Q: What does HISS give for ordered PbSe0.2Te0.8 (R3m, no. 160)?
A: The computed smallest valence-to-conduction band gap at the same k-point is 1.668 eV and the hole effective mass mh* harmonically averaged over directions is 0.516 m₀.

Q: What does HSE06 give for Ca6S5Se (C2/m, no. 12)?
A: The computed smallest valence-to-conduction band gap at the same k-point is 3.954 eV.

In experiments on unstrained CaAl2S4 (Fddd), the band gap is 4.83 eV (single crystal, 13 K, optical absorption).
Task: estimate the LDA result for CaAl2S4 (R-3m, no. 166) (under +4.5% shear between [1-100] and [0001]).
Answer: computed smallest valence-to-conduction band gap at the same k-point 1.411 eV

Task: estimate the HSE06 result for Mg2TaN3 (C2/c, no. 15).
Answer: computed smallest valence-to-conduction band gap at the same k-point 3.420 eV

Task: estimate the Hartree-Fock result for KTe (P63/mmc).
Answer: computed smallest valence-to-conduction band gap at the same k-point 6.796 eV

Task: estimate the mBJ result for ordered Mg0.75Zn0.25O (Cmmm, no. 65) (4 GPa).
Answer: computed smallest valence-to-conduction band gap at the same k-point 5.498 eV

Task: estimate the HSE06 result for AlB6N4P3 (R3m).
Answer: computed smallest valence-to-conduction band gap at the same k-point 2.011 eV

Q: What does HSE06 give for SnSe2O6 (P21/c, no. 14) (+2.4% biaxial (100) strain at constant perpendicular cell length)?
A: The computed smallest valence-to-conduction band gap at the same k-point is 4.953 eV, the strain energy per atom is 5.347 meV per atom and the mean in-plane normal stress in the tension-positive convention is 2.258 GPa.

Q: What does r2SCAN give for Ag2CuSbO4 (P1, no. 1) (using the Ag2CuAsO4 cell parameters) (remark: doubtful: the gap is so narrow that the bands may be crossed or inverted)?
A: The computed smallest valence-to-conduction band gap at the same k-point is 0.424 eV.

Task: estimate the BEEF-vdW result for SrGaP (P3m1, no. 156).
Answer: computed smallest valence-to-conduction band gap at the same k-point 0.936 eV

Q: What does RS-DDH give for NaAlSiO4 (I-4, no. 82)?
A: The computed smallest valence-to-conduction band gap at the same k-point is 9.014 eV.

Task: estimate the DD-r²SCANH result for Ca3CdO4 (Pmmm) (-1.5% biaxial strain in the (001) plane).
Answer: computed smallest valence-to-conduction band gap at the same k-point 5.478 eV